First-principles data

Q: What does HSE06+D3 give for CaZn2 (No. 74)?
A: The elastic tensor component C33 is 77.1 GPa, the elastic tensor component C44 is 24.2 GPa and the elastic tensor component C66 is 21.4 GPa.

Task: estimate the LDA result for CuH (P63mc).
Answer: elastic tensor component C33 187 GPa, elastic tensor component C44 39.1 GPa and elastic tensor component C66 34.2 GPa

Task: estimate the r²SCAN0 result for hcp technetium (No. 194).
Answer: elastic tensor component C33 644 GPa, elastic tensor component C44 82.1 GPa and elastic tensor component C66 173 GPa

Q: What does PBE0 give for AlB2-type scandium diboride (No. 191)?
A: The elastic tensor component C33 is 413 GPa, the elastic tensor component C44 is 197 GPa and the elastic tensor component C66 is 238 GPa.

Task: estimate the PBE+D3 result for barium zinc fluoride (No. 36).
Answer: elastic tensor component C33 75.9 GPa, elastic tensor component C44 16.3 GPa and elastic tensor component C66 26.6 GPa

Q: What does PBE0 give for alpha-bismuth triborate?
A: The elastic tensor component C33 is 128 GPa, the elastic tensor component C44 is 9.6 GPa and the elastic tensor component C66 is 70.8 GPa.

Task: estimate the revPBE+D3 result for rock-salt LiBr (Fm-3m).
Answer: elastic tensor component C33 64.4 GPa, elastic tensor component C44 23.5 GPa and elastic tensor component C66 23.5 GPa
Experimentally, it has a C44 of 19.3 GPa (rocksalt).

Task: estimate the BEEF-vdW result for tetragonal CsPb2Br5 (No. 140).
Answer: elastic tensor component C33 14.0 GPa, elastic tensor component C44 6.9 GPa and elastic tensor component C66 12.7 GPa

Q: What does r²SCAN0 give for rocksalt lanthanum monotelluride (No. 225)?
A: The elastic tensor component C33 is 153 GPa, the elastic tensor component C44 is 8.3 GPa and the elastic tensor component C66 is 8.3 GPa.

Task: estimate the vdW-DF3-opt2 result for B1 hafnium nitride.
Answer: elastic tensor component C33 628 GPa, elastic tensor component C44 116 GPa and elastic tensor component C66 116 GPa
In the lab, it shows a C44 of 150 GPa (rock salt).

Q: What does AM05 give for eta-TiNi3 (P63/mmc)?
A: The elastic tensor component C33 is 405 GPa, the elastic tensor component C44 is 95.1 GPa and the elastic tensor component C66 is 114 GPa.

Task: estimate the vdW-DF3-opt2 result for yttrium nickel borocarbide (No. 139).
Answer: elastic tensor component C33 275 GPa, elastic tensor component C44 62.8 GPa and elastic tensor component C66 131 GPa
In the lab, YNi2B2C (I4/mmm) shows a C33 of 256.1 GPa (77 K, ultrasonic phase method), a C44 of 64.4 GPa (single crystal, 300 K, resonant ultrasound spectroscopy) and a C66 of 143 GPa (single crystal, 300 K, ultrasonic time of flight).

Task: estimate the PBE result for wurtzite cadmium selenide (No. 186).
Answer: elastic tensor component C33 73.3 GPa, elastic tensor component C44 12.7 GPa and elastic tensor component C66 13.9 GPa
In the lab, it shows a C33 of 83.6 GPa (hexagonal), a C44 of 13.17 GPa (hexagonal) and a C66 of 14.4 GPa (wurtzite, single crystal).

Task: estimate the PBEsol result for matlockite-type strontium chlorofluoride (No. 129).
Answer: elastic tensor component C33 77.2 GPa, elastic tensor component C44 28.0 GPa and elastic tensor component C66 30.5 GPa
Experiment gives it a C33 of 76.8 GPa (ultrasonic and Brillouin scattering), a C44 of 28.7 GPa (ultrasonic and Brillouin scattering) and a C66 of 31.5 GPa (ultrasonic and Brillouin scattering).

Q: What does r²SCAN+rVV10 give for strontianite (strontium carbonate)?
A: The elastic tensor component C33 is 114 GPa, the elastic tensor component C44 is 41.1 GPa and the elastic tensor component C66 is 29.8 GPa.

Task: estimate the rVV10 result for Ba2YCu3O7 (Pmmm).
Answer: elastic tensor component C33 156 GPa, elastic tensor component C44 49.5 GPa and elastic tensor component C66 82.5 GPa

Task: estimate the HSE06+D3 result for rhombohedral bismuth telluride (No. 166).
Answer: elastic tensor component C33 54.8 GPa, elastic tensor component C44 37.5 GPa and elastic tensor component C66 32.2 GPa
Measurements on Bi2Te3 (R-3m) find a C33 of 47.68 GPa (single crystal, 300 K, sound velocity), a C44 of 25 GPa (Brillouin scattering near the c axis) and a C66 of 23.35 GPa (single crystal, 300 K, sound velocity).

Q: What does HSE06+D3 give for Na3Li(SO4)2·6H2O (No. 161)?
A: The elastic tensor component C33 is 61.7 GPa, the elastic tensor component C44 is 15.7 GPa and the elastic tensor component C66 is 18.0 GPa.

Task: estimate the revPBE+D3 result for nickel.
Answer: elastic tensor component C33 316 GPa, elastic tensor component C44 159 GPa and elastic tensor component C66 159 GPa
When it is measured, the C44 is 124 GPa (single crystal, resonant frequency in saturating field).

Task: estimate the MS2 result for hexagonal lutetium manganite (No. 185).
Answer: elastic tensor component C33 363 GPa, elastic tensor component C44 102 GPa and elastic tensor component C66 58.2 GPa

Task: estimate the rVV10 result for hexagonal pentatitanium trisilicide.
Answer: elastic tensor component C33 269 GPa, elastic tensor component C44 90.7 GPa and elastic tensor component C66 83.7 GPa
In the lab, it shows a C33 of 268 GPa (hexagonal Ti5Si3, 298 K), a C44 of 93 GPa (hexagonal Ti5Si3, 298 K) and a C66 of 89.3 GPa (single crystal, rectangular parallelepiped resonance).

Q: What does revPBE give for spessartine (Mn3Al2Si3O12)?
A: The elastic tensor component C33 is 254 GPa, the elastic tensor component C44 is 75.1 GPa and the elastic tensor component C66 is 75.1 GPa.
As measured, Mn3Al2Si3O12 (Ia-3d) has a C44 of 95.2 GPa (spessartite, garnet, single crystal, 298 K, 95 mol% spessartite).

Task: estimate the RPBE result for zincblende mercury selenide.
Answer: elastic tensor component C33 45.9 GPa, elastic tensor component C44 20.6 GPa and elastic tensor component C66 20.6 GPa
Experiment gives HgSe (F-43m) a C44 of 23.07 GPa (0 K, 10 MHz ultrasonic pulse-echo).

Task: estimate the PBE+D3 result for LTB (No. 110).
Answer: elastic tensor component C33 41.8 GPa, elastic tensor component C44 53.8 GPa and elastic tensor component C66 54.7 GPa
In experiments on it, the C33 is 55.4 GPa (tetragonal), the C44 is 58.5 GPa (tetragonal (4mm), single crystal) and the C66 is 46.4 GPa (tetragonal).